Calculated properties

According to PBEsol, K2NiF4-type F4K2Zn has a softest optical mode frequency at q = 0 (negative if unstable) of 100.4 cm⁻¹.
At the PBEsol level, O2Ti(B) (C2/m) (uniaxially strained by +0.5% along [010]) shows a volume of 11.8 Å^3/atom. Experimentally, unstrained TiO2 (P42/mnm) has a volume of 10.41 Å³/atom (diffraction).
According to r²SCAN, GeNiO3 (R3c) (remark: not the ground state; without LO-TO splitting) has a top zone-centre optical mode of 731 cm⁻¹.
According to GW (G0W0@HSE06), AlIn5N6 (P31m) has a theoretical minimum direct band gap of 1.280 eV.
According to AK13, As4SOSe4 (Cm) has a hole conductivity effective mass (directional harmonic mean) of 1.037 m_e.
According to MACE-MPA-0 (machine-learned potential), AlAs4Ga2In (Amm2) has a volume of 25.1 Å^3/atom.
At the r²SCAN level, IKO6Sr2 (R-3) shows a cell parameter a of 6.148 angstrom, a lattice constant c of 14.14 angstrom, a crystallographic density Dx of 4.706 g/cm³, an avg. NN distance rNN of 2.075 angstrom, a minimum first-shell coordination distance d_min of K of 2.566 angstrom and a longest center-to-vertex distance in the K coordination polyhedron of 2.566 angstrom.
According to SevenNet-l3i5 (machine-learned potential), ScGa3O6 (P-6m2) (remark: without LO-TO splitting) has a top zone-centre optical mode of 721 cm⁻¹.
According to PBEsol, GaAl3N3As (Pm) (+1.6% uniaxial strain along [100], other dimensions held) has a N(E) within ~0.2 eV of EF of 0.078 states/eV per atom, a strain energy per atom of 2.762 meV atom⁻¹ and a σ (uniaxial, tension positive) of 4.182 GPa.
According to PBEsol, akimotoite (MgO3Si) (uniaxially strained by +4.5% along [0001]) (remark: without LO-TO splitting) has a top zone-centre optical mode of 748 cm⁻¹. Experimentally, unstrained MgO3Si (R-3) has a highest zone-centre phonon of 802 cm⁻¹ (powder, 293 K, Raman spectroscopy).
According to HSE06, LuNi4Sn (F-43m) has a N(E) within ~0.2 eV of EF of 0.487 states/eV per atom.
At the HSE06 level, pyrite-type N2Pt shows a theoretical minimum direct band gap of 2.931 eV.
At the r²SCAN level, MgAu2O4 (I41/a) shows a volume of 11.8 Å^3/atom.
According to r²SCAN, Be3S2Se2Zn (R3m) (-4.5% (0001) biaxial strain, out-of-plane dimension fixed) (remark: without LO-TO splitting) has a top zone-centre optical mode of 661 cm⁻¹.
According to PBEsol, IrNbPb (F-43m) (remark: doubtful) has a mean high-frequency relative permittivity of 24.23 and an orientationally averaged refractive index in the long-wavelength limit of 4.923.
At the BLYP level, Br5In3Na2 (C2/m) shows a heat of formation of -1.40 eV per atom.
At the TM level, CuGa2AsS2 (I-4m2) (+2% uniaxial strain along [100], other dimensions held) (remark: doubtful: the gap is so narrow that the bands may be crossed or inverted) shows a theoretical minimum direct band gap of 0.043 eV.
According to r²SCAN, AsPRh2Ti2 (P-4m2) (using the Zr2Rh2AsP cell parameters) has an avg. NN distance rNN of 2.597 angstrom and a mean distance between the titanium site and the 4 closest atoms of 2.605 angstrom.
According to r²SCAN, AlNbO4 (P21/c) has a mean distance between the aluminum site and the 6 closest atoms of 1.933 angstrom.
According to DD-RSH-CAM, RuSbTa (F-43m) (uniaxially strained by +3.6% along [001]) has a theoretical energy band gap of 0.97 eV.
According to GW (G0W0@HSE06), GaAlNSb (Cc) has a theoretical energy band gap of 1.37 eV.
According to HSE06, AlGa5P4Sb2 (Pmm2) (biaxially strained by +0.75% in the (001) plane) has a theoretical minimum direct band gap of 1.059 eV, a strain energy per atom of 1.005 meV atom⁻¹ and an average in-plane stress (tensile positive) of 0.921 GPa.
According to LDA, NiS (R-3m) (remark: without LO-TO splitting) has a top zone-centre optical mode of 365 cm⁻¹. Experiment gives NiS (R3m) a highest zone-centre phonon of 370 cm⁻¹ (Raman).
According to HSE06, BaN4Sn2Sr (I-4) has a theoretical energy band gap of 2.27 eV.